CaLi2Ga (Fm-3m) by r2SCAN => atomic volume 19.7 Å³ per atom
Hf3C2Sb (P6_3/mmc, No. 194) by BEEF-vdW => atomic volume 15.8 Å³ per atom
ZnCd2PbSe4 (Pm, No. 6) by r2SCAN => atomic volume 29.4 Å³ per atom
HfPbS3 (R3c, No. 161), (0001) plane strained biaxially by -2.4% by PET-OMat-S (machine-learned potential) => atomic volume 23.8 Å³ per atom [lab value: unstrained HfPbS3 (Pnma): volume 23.40 Å³/atom (diffraction)]